PBEsol run on hexagonal ZnS (zinc monosulfide) [P63/mmc, #194] (remark: without LO-TO splitting) finished: highest zone-center phonon = 293 cm-1 [experiment: ZnS (F-43m): highest zone-centre phonon 276.9 cm⁻¹ (inelastic neutron scattering at room temperature)]
PBE run on orthorhombic Li4SnS3O [Cmc21, #36] finished: calculated smallest direct gap = 1.747 eV
GLLB-SC run on triclinic Se5S [P1, #1], -2% uniaxial strain parallel to [001] finished: electron effective mass = 0.29 m_e
PBEsol run on orthorhombic MgScB4 [Pmmm, #47] finished: lattice constant a = 3.108 Å, lattice constant b = 3.500 Å, lattice constant c = 5.318 Å, density = 3.229 g/cm³, mean distance to the nearest neighbour = 2.011 Å